Crystal & Space group & Case & Functional & Remark & Result & experiment \\
\hline
Sn$_3$Y$_4$ & I$\bar{4}$3d & neutral missing yttrium atom, 28 atoms per supercell & DFT-r2SCAN & - & near-Fermi-level density of states (DOS, window half-width ≈ 0.4 eV) 0.467 states/eV per atom & - \\
Au$_2$Cu & I4/mmm & mercury atom occupying a gold lattice site, sublattice concentration 1/18 & r2SCAN+SOC & - & near-Fermi-level density of states (DOS, window half-width ≈ 0.4 eV) 0.278 states/eV per atom & - \\
Al$_2$CoIr(110) surface & P4/mmm & t$_{film}$ = 8.3 Å & DFT-r2SCAN & - & near-Fermi-level density of states (DOS, window half-width ≈ 0.2 eV) 0.411 states/eV per atom; spin polarization near the Fermi level -21.26 %; largest local spin magnetic moment μ$_{spin}$ 1.205 μB & - \\
MoNi$_4$Ru$_3$ & Cm & neutral boron interstitial, 24-atom cell, μ$_i$ = μ$_i$(pure element) & DFT-HSE06 & doubtful: it includes the strain energy of another functional's geometry & ΔE$_f$ 0.22 eV & - \\
ordered Cd$_{0.4}$Hg$_{0.4}$Zn$_{0.2}$S(010) surface & Cm & t$_{film}$ = 8.1 Å & HSE12s & - & theoretical minimum direct band gap 2.306 eV & - \\
S$_4$ScTa & P2/m & - & sX-LDA & - & theoretical band gap 0.31 eV & - \\
AlBaPd$_2$ & R$\bar{3}$m & - & DFT-HSE06 & - & near-Fermi-level density of states (DOS, window half-width ≈ 0.4 eV) 0.398 states/eV per atom & - \\
MoRh$_2$(001) surface & Pnma & t$_{film}$ = 16.4 Å & BEEF-vdW & - & E$_{vac}$ − E$_F$ 4.50 eV & - \\
Al$_6$Au$_2$Pd(100) surface & Immm & t$_{film}$ = 6.3 Å & DFT (LDA) & doubtful: it includes the strain energy of another functional's geometry & surface energy σ 1.43 J/m2 & - \\
Sr2Au6Zn3 & R-3c & neutral O interstitial, 44-atom cell & DFT-HSE06 & - & near-Fermi-level density of states (DOS, window half-width ≈ 0.4 eV) 0.293 states/eV per atom & - \\
wurtzite AlN & P6$_3$mc & - & HISS & - & theoretical widest band gap in the vicinity of the Fermi level 6.769 eV; theoretical electronic gap between occupied and empty levels 6.769 eV & band gap = 6.2 eV (wurtzite, 298 K) \\
Hf8Al & I4/mmm & (100) surface, 9.4 Å film & MACE-MPA-0 (machine-learned potential) & - & surface energy σ 1.96 J/m2 & - \\
marcasite-type NiSe2 & Pnnm & (100) surface, 9.7 Å film & DFT (LDA) & doubtful: it includes the strain energy of another functional's geometry & surface energy σ 0.99 J/m2 & - \\
NiO$_6$Ta$_2$ & P4$_2$/mnm & - & PBEsol+SOC & - & largest local spin magnetic moment μ$_{spin}$ 1.542 μB; largest magnitude of the atomic orbital moment μ$_L$ 0.151 μB & ordered moment = 1.6 μB (for Ni, 1.5 K, neutron powder diffraction) \\
AsScTe & P4/nmm & neutral interstitial scandium, 24 atoms per supercell & DFT-PBEsol & - & near-Fermi-level density of states (DOS, window half-width ≈ 0.4 eV) 0.195 states/eV per atom & - \\
AuPt$_2$Zn$_6$ & C2/m & gallium atom occupying a zinc lattice site (next to 3 Au, 4 Pt and 5 Zn), sublattice concentration 1/24 & DFT-r2SCAN & - & near-Fermi-level density of states (DOS, window half-width ≈ 0.4 eV) 0.253 states/eV per atom & - \\